{"formula": "TiSnS4", "sg": "C2/m", "case": "sheet, 1 layer", "xc": "DFT (PBE)", "electronic DOS in a window of about ±0.2 eV centered on the Fermi energy [states/eV per atom]": 0.127}
{"formula": "(11-20)-oriented alpha-Ta₂C surface", "sg": "#164", "case": "d_slab = 6.2 Å", "xc": "DFT (PBE)", "electronic DOS in a window of about ±0.2 eV centered on the Fermi energy [states/eV per atom]": 0.950}
{"formula": "(110)-oriented PtPdGeSi surface", "sg": "#26", "case": "d_slab = 9.3 Å", "xc": "DFT (PBEsol)", "electronic DOS in a window of about ±0.2 eV centered on the Fermi energy [states/eV per atom]": 0.353}
{"formula": "Sn3Ge", "sg": "C2/c", "case": "(001) surface, 6.0 Å film", "xc": "DFT (PBEsol)", "remark": "doubtful", "electronic DOS in a window of about ±0.2 eV centered on the Fermi energy [states/eV per atom]": 0.477}
{"formula": "(0001)-oriented Hf₃Sb surface", "sg": "#194", "case": "d_slab = 10.3 Å", "xc": "DFT (PBE)", "electronic DOS in a window of about ±0.2 eV centered on the Fermi energy [states/eV per atom]": 0.750}
{"formula": "LaRu2P2", "sg": "I4/mmm", "case": "(100) surface, 8.1 Å film", "xc": "DFT (r2SCAN)", "electronic DOS in a window of about ±0.2 eV centered on the Fermi energy [states/eV per atom]": 0.610}
{"formula": "(11-20)-oriented ReRu surface", "sg": "#166", "case": "d_slab = 8.1 Å", "xc": "DFT (PBEsol)", "electronic DOS in a window of about ±0.2 eV centered on the Fermi energy [states/eV per atom]": 1.017}
{"formula": "NiCu2Al", "sg": "R-3m", "case": "(11-20) surface, 5.2 Å film", "xc": "DFT (r2SCAN)", "electronic DOS in a window of about ±0.2 eV centered on the Fermi energy [states/eV per atom]": 0.718}
{"formula": "D03 Fe₃Ni", "xc": "DFT (PBEsol)", "electronic DOS in a window of about ±0.2 eV centered on the Fermi energy [states/eV per atom]": 1.201, "average electron speed at the Fermi level [10⁵ m/s]": 2.047, "spin polarisation of the electronic states near the Fermi level [%]": -63.10, "maximum site-projected spin moment [μB]": 2.633}
{"formula": "(010)-oriented Ta₃CN₂ surface", "sg": "#38", "case": "d_slab = 9.2 Å", "xc": "WC", "electronic DOS in a window of about ±0.2 eV centered on the Fermi energy [states/eV per atom]": 0.494}
{"formula": "Ti2Sn", "sg": "P63/mmc", "case": "(11-20) surface, 4.7 Å film", "xc": "DFT (PBEsol)", "electronic DOS in a window of about ±0.2 eV centered on the Fermi energy [states/eV per atom]": 1.317}
{"formula": "Co", "case": "(0001) film, about 10 Å thick, with Cu for the outermost Co", "xc": "DFT (PBEsol)", "electronic DOS in a window of about ±0.2 eV centered on the Fermi energy [states/eV per atom]": 0.853, "spin polarisation of the electronic states near the Fermi level [%]": -59.69, "maximum site-projected spin moment [μB]": 1.702}
{"formula": "WGeSi", "sg": "#63", "xc": "WC", "electronic DOS in a window of about ±0.2 eV centered on the Fermi energy [states/eV per atom]": 0.181}
{"formula": "(111)-oriented AuBi₂ surface", "sg": "#225", "case": "d_slab = 12.3 Å", "xc": "r2SCAN+D4", "electronic DOS in a window of about ±0.2 eV centered on the Fermi energy [states/eV per atom]": 0.588}
{"formula": "CaLaCd₂", "sg": "#225", "xc": "DFT (PBEsol)", "electronic DOS in a window of about ±0.2 eV centered on the Fermi energy [states/eV per atom]": 0.705, "average electron speed at the Fermi level [10⁵ m/s]": 4.603}
{"formula": "(101)-oriented body-centered tetragonal In surface", "case": "d_slab = 8.1 Å", "xc": "DFT (PBE)", "remark": "doubtful", "electronic DOS in a window of about ±0.2 eV centered on the Fermi energy [states/eV per atom]": 0.597}
{"formula": "(001)-oriented Au₃Cd₂ surface", "sg": "#12", "case": "d_slab = 14.2 Å", "xc": "PBEsol+D3(BJ)", "electronic DOS in a window of about ±0.2 eV centered on the Fermi energy [states/eV per atom]": 0.257}
{"formula": "(10-10)-oriented Ag₂F surface", "sg": "#164", "case": "d_slab = 12.5 Å", "xc": "DFT (LDA)", "electronic DOS in a window of about ±0.2 eV centered on the Fermi energy [states/eV per atom]": 0.112}
{"formula": "MoTe2", "sg": "P21/m", "case": "sheet, 2 layers", "xc": "DFT (PBE)", "remark": "doubtful", "electronic DOS in a window of about ±0.2 eV centered on the Fermi energy [states/eV per atom]": 0.290}
{"formula": "(0001)-oriented Fe₃Ni₂ surface", "sg": "#166", "case": "d_slab = 12.3 Å", "xc": "DFT (PBE)", "electronic DOS in a window of about ±0.2 eV centered on the Fermi energy [states/eV per atom]": 1.306, "spin polarisation of the electronic states near the Fermi level [%]": -74.82, "maximum site-projected spin moment [μB]": 2.999}
{"formula": "MnCoGe", "sg": "#194", "experiment": "ordered moment 2.4 μB (hexagonal Ni2In-type, for Mn, NMR)", "xc": "DFT (LDA)", "electronic DOS in a window of about ±0.2 eV centered on the Fermi energy [states/eV per atom]": 0.730, "spin polarisation of the electronic states near the Fermi level [%]": -10.42, "maximum site-projected spin moment [μB]": 2.853}
{"formula": "FeCoB2", "sg": "Pmn21", "case": "(100) surface, 4.5 Å film", "xc": "DFT (PBEsol)", "electronic DOS in a window of about ±0.2 eV centered on the Fermi energy [states/eV per atom]": 0.653, "spin polarisation of the electronic states near the Fermi level [%]": -44.96, "maximum site-projected spin moment [μB]": 1.753}
{"formula": "CoSi₂", "case": "slab cut parallel to the (110) plane, slab thickness of about 9 Å", "xc": "vdW-DF-C09", "electronic DOS in a window of about ±0.2 eV centered on the Fermi energy [states/eV per atom]": 0.561}
{"formula": "(100)-oriented ordered Ni₂Ge₀.₅Si₀.₅ surface", "sg": "#31", "case": "d_slab = 3.7 Å", "xc": "DFT (PBEsol)", "electronic DOS in a window of about ±0.2 eV centered on the Fermi energy [states/eV per atom]": 0.989}